First-principles data

- Ta<sub>2</sub>NbCN<sub>2</sub> (space group P1, no. 1), Hf<sub>Nb</sub> defect, 1 in every 6 substituted: PBE unit cell dimension a 2.945 angstrom, b lattice parameter 5.225 angstrom, cell length c 5.311 angstrom, mean distance between the dopant and its 6 nearest neighbours 2.235 angstrom, lattice volume change on a per-atom basis 0.692 %
- trigonal Se: PBE+D3(BJ) unit cell dimension a 4.058 angstrom, cell length c 5.137 angstrom [experiment: a = 4.366, c = 4.954 Å (gray hexagonal)]
- Ti<sub>3</sub>CN<sub>2</sub> (space group C2/c, no. 15): PBEsol unit cell dimension a 5.188 angstrom, b lattice parameter 8.978 angstrom, cell length c 5.187 angstrom, D<sub>calc</sub> 5.359 g/cm³, ⟨d<sub>NN</sub>⟩ 2.105 angstrom, β (conventional cell) 109.6 degrees
- ordered GaTe<sub>0.5</sub>Se<sub>0.5</sub>, 2D sheet: r2SCAN unit cell dimension a 3.934 angstrom, thickness excluding van der Waals radii 4.844 angstrom
- NiAl (space group R-3m, no. 166), Mn<sub>Ni</sub> defect, 1 in every 16 substituted: PBE unit cell dimension a 2.730 angstrom, cell length c 11.80 angstrom, mean distance between the dopant and its 12 nearest neighbours 2.637 angstrom, lattice volume change on a per-atom basis 0.694 %
- TlGaSeTe (space group P-6m2), Cd substituting for Ga, 1 in 8: PBE+D3(BJ) unit cell dimension a 4.162 angstrom, cell length c 16.18 angstrom, mean distance between the dopant and its 4 nearest neighbours 2.725 angstrom, lattice volume change on a per-atom basis 0.555 %
- BaCdAsF (space group P4/nmm, no. 129): r2SCAN unit cell dimension a 4.427 angstrom, D<sub>calc</sub> 6.083 g/cm³, ⟨d<sub>NN</sub>⟩ 2.721 angstrom, shortest interatomic distance d<sub>min</sub> 2.655 angstrom [experiment: a = 4.401 Å (powder)]
- ScIn<sub>3</sub>O<sub>6</sub> (space group R3, no. 146), Cd<sub>In</sub> defect (site 3 of 3), 1 in every 12 substituted: LDA unit cell dimension a 5.425 angstrom, cell length c 14.38 angstrom, mean distance between the dopant and its 6 nearest neighbours 2.249 angstrom, lattice volume change on a per-atom basis 0.426 %
- ordered Ge<sub>0.25</sub>Si<sub>0.75</sub>O<sub>2</sub> (space group P-4, no. 81), Al<sub>Si</sub> defect (site 2 of 2), 1 in every 6 substituted: PBEsol unit cell dimension a 5.066 angstrom, cell length c 7.547 angstrom, mean distance between the dopant and its 4 nearest neighbours 1.742 angstrom, lattice volume change on a per-atom basis 5.448 %
- Al<sub>2</sub>NP (space group R3m, no. 160): r2SCAN unit cell dimension a 3.456 angstrom, cell length c 17.37 angstrom
- rutile GeO2 (space group P42/mnm), In substituting for Ge, 6.25% In: PBEsol unit cell dimension a 4.461 angstrom, cell length c 2.912 angstrom, mean distance between the dopant and its 6 nearest neighbours 2.076 angstrom, lattice volume change on a per-atom basis 2.442 %
- ordered PbS<sub>0.75</sub>Se<sub>0.25</sub> (space group P4/mmm, no. 123), N<sub>S</sub> defect (site 1 of 2), 1 in every 12 substituted: PBEsol unit cell dimension a 4.177 angstrom, cell length c 11.87 angstrom, mean distance between the dopant and its 6 nearest neighbours 2.729 angstrom, lattice volume change on a per-atom basis -1.754 %
- CdZn<sub>5</sub>S<sub>3</sub>Se<sub>3</sub> (space group P3m1, no. 156), P<sub>S</sub> defect (site 2 of 3), 1 in every 9 substituted: r2SCAN unit cell dimension a 3.942 angstrom, cell length c 19.64 angstrom, mean distance between the dopant and its 4 nearest neighbours 2.312 angstrom, lattice volume change on a per-atom basis -0.017 %
- BiFe<sub>2</sub>AlO<sub>6</sub> (space group R3, no. 146): PBE unit cell dimension a 5.256 angstrom, cell length c 14.13 angstrom
- InAlPSb (space group Pm, no. 6), Ge<sub>Sb</sub> defect (next to 3 Al and 1 In), Ge doping level: 12.5%: LDA unit cell dimension a 7.346 angstrom, b lattice parameter 4.129 angstrom, cell length c 7.317 angstrom, mean distance between the dopant and its 4 nearest neighbours 2.489 angstrom, lattice volume change on a per-atom basis -1.584 %
- In<sub>2</sub>AlAs<sub>3</sub> (space group Cm, no. 8): PBE unit cell dimension a 7.383 angstrom, b lattice parameter 12.78 angstrom, cell length c 4.263 angstrom
- Fe<sub>2</sub>P (space group P-62m, no. 189): PBEsol unit cell dimension a 5.715 angstrom, cell length c 3.404 angstrom [experiment: a = 5.864, c = 3.456 Å (Fe2P type)]
- Cr<sub>3</sub>Fe<sub>3</sub>Ir<sub>2</sub> (space group P-6m2, no. 187): LDA unit cell dimension a 5.086 angstrom, cell length c 4.010 angstrom
- ordered WSe<sub>1.5</sub>Te<sub>0.5</sub> (space group P3m1, no. 156), Cl<sub>Se</sub> defect (site 2 of 3), Cl doping level: 16.7%: rev-vdW-DF2 unit cell dimension a 3.331 angstrom, cell length c 13.46 angstrom, mean distance between the dopant and its 3 nearest neighbours 2.614 angstrom, lattice volume change on a per-atom basis -0.852 %
- MgTaN2 (space group P4/mmm): r2SCAN unit cell dimension a 3.091 angstrom, cell length c 4.256 angstrom, D<sub>calc</sub> 9.528 g/cm³, ⟨d<sub>NN</sub>⟩ 2.128 angstrom, shortest interatomic distance d<sub>min</sub> 2.128 angstrom
- InGaNSb (space group R3m): PBEsol unit cell dimension a 3.877 angstrom, cell length c 19.77 angstrom, D<sub>calc</sub> 6.200 g/cm³, ⟨d<sub>NN</sub>⟩ 2.181 angstrom, shortest interatomic distance d<sub>min</sub> 1.928 angstrom
- GeSe<sub>2</sub> (space group Fdd2, no. 43), Ga<sub>Ge</sub> defect (site 1 of 2), 1 in every 12 substituted: PBEsol unit cell dimension a 11.43 angstrom, b lattice parameter 23.42 angstrom, cell length c 8.253 angstrom, mean distance between the dopant and its 4 nearest neighbours 2.429 angstrom, lattice volume change on a per-atom basis 6.434 %
- TaSi<sub>4</sub>C<sub>5</sub> (space group P3m1, no. 156), As<sub>C</sub> defect (site 3 of 5), 1 in every 20 substituted: r2SCAN unit cell dimension a 3.154 angstrom, cell length c 13.32 angstrom, mean distance between the dopant and its 4 nearest neighbours 2.300 angstrom, lattice volume change on a per-atom basis 2.937 %
- ordered Ge<sub>0.3</sub>Si<sub>0.7</sub> (space group Cm, no. 8), Al<sub>Ge</sub> defect (site 2 of 2), 1 in every 9 substituted: PBE unit cell dimension a 6.780 angstrom, b lattice parameter 19.66 angstrom, cell length c 3.918 angstrom, mean distance between the dopant and its 4 nearest neighbours 2.442 angstrom, lattice volume change on a per-atom basis 0.444 %